BaScZn$_4$ (Pmmm) by HSE06 → V/N 22.1 Å³/atom
Ba$_3$N$_8$O$_6$P$_6$ (P$\bar{3}$) by r2SCAN → V/N 13.1 Å³/atom; vs experimental value: volume = 13.03 Å³/atom (297 K, diffraction)